Simulation summary

Q: What does DFT (r2SCAN) give for trigonal Ba3Nb2O9Sn (space group P-3m1, #164) (under biaxial strain of -1% in the (10-10) plane)?
A: The DOS near EF (about ±0.4 eV) is 0.287 states/eV per atom, the strain energy per atom is 3.146 meV/atom and the average of the two in-plane principal stresses (tension taken as positive) is -3.236 GPa.

Q: What does DFT-PBEsol give for Y7Ni2TeSe (space group Imm2) (+1% uniaxial strain along [001]) (remark: doubtful: the average over energy may be far from the value at the Fermi level itself, and can even change the other way)?
A: The DOS near EF (about ±0.4 eV) is 0.915 states/eV per atom.

Task: estimate the DFT (LDA) result for tetragonal CrN (space group I4/mmm, #139).
Answer: DOS near EF (about ±0.4 eV) 0.856 states/eV per atom and largest local spin magnetic moment μ_spin 1.860 Bohr magnetons
Experimentally, CrN (orthorhombic antiferromagnetic, Pnma) has an ordered moment of 2.36 μB (for Cr, neutron diffraction).

Task: estimate the DFT (r2SCAN) result for monoclinic ordered ScSi1.25Ge0.75 (space group Cm, #8).
Answer: DOS near EF (about ±0.4 eV) 0.385 states/eV per atom